Simulation summary

Task: estimate the r2SCAN+D3(BJ)-ATM+SOC result for Mg_Ba in rhombohedral barium metatitanate (1 of 9 replaced) (remark: doubtful: it includes the strain energy of another functional's geometry).
Answer: substitution energy 2.9 eV

Task: estimate the r2SCAN result for Cu substituting for Cd in CdZn3O4 (Pmn21) (1 in 4).
Answer: lattice constant a 6.553 Å, lattice constant b 5.750 Å, lattice constant c 5.318 Å, mean distance from the doped site to its 4 nearest neighbours 2.005 Å and change in volume per atom -2.062 %

Q: What does r2SCAN+D3(BJ) give for a bismuth selenide iodide(010) slab (No. 62) (8.5 Å thick)?
A: The electron affinity is 3.9 eV.
When BiSeI (Pnma) is measured, the electron affinity is 4.1 eV (film, UPS ionisation energy minus the measured optical gap).

Q: What does HSE06 give for S substituting for B (site 3 of 3) in hP12-WB2 (P63/mmc) (1 in 32)?
A: The density of states within about 0.4 eV of the Fermi level is 0.212 states/eV per atom.

Task: estimate the HISS result for Sn_Bi (next to 2 S and 4 Te) in a sheet of Bi2S4Sb4Te5 (1 of 4 replaced) (remark: doubtful).
Answer: net spin moment of the cell 1 μB

Q: What does HSE06 give for AsFrNa2S4 (No. 121)?
A: The formation energy is -0.9 eV/atom.

Task: estimate the PBEsol result for V_Ru^{×} in GaPRu2 (No. 123) (32-atom simulation cell, with respect to the elemental phases).
Answer: formation energy 1.5 eV

Q: What does HSE06 give for a neutral Cu-on-Sn antisite (5-fold site) in Au2CuSn4 (C2/m) (28-atom cell, from the pure elements) (remark: doubtful: it includes the strain energy of another functional's geometry)?
A: The formation energy is 1.0 eV.

Q: What does r2SCAN+rVV10 give for a CoCsF3(11-20) slab (No. 194) (9.3 Å thick)?
A: The electron affinity is 3.6 eV.

Q: What does optB88-vdW give for the (10-10) surface of Zr3CuAl3Si2 (P-62m) (5.8 Å film)?
A: The work function is 3.3 eV.

Task: estimate the PBEsol result for Nb2Ru6B (Fm-3m).
Answer: volume 13 Å³/atom

Q: What does r2SCAN+D3(BJ)-ATM give for an Al2GeSnSr3(100) slab (No. 44) (8.7 Å thick)?
A: The calculated band gap is 0.0 eV.

Task: estimate the mTASK result for an atomically thin sheet of Se8SnTi2Zr.
Answer: electron affinity 5.4 eV

Task: estimate the PBEsol result for Al3Ni2Ru (No. 164).
Answer: density of states within about 0.4 eV of the Fermi level 0.512 states/eV per atom

Q: What does HSE06 give for Cu2InRh (No. 119)?
A: The density of states within about 0.4 eV of the Fermi level is 0.270 states/eV per atom.

Task: estimate the PBEsol result for a (11-20) film of SrCuAs (about 8 Å thick (on the ordered crystal's own axes), with P for the outermost As).
Answer: electron affinity 2.9 eV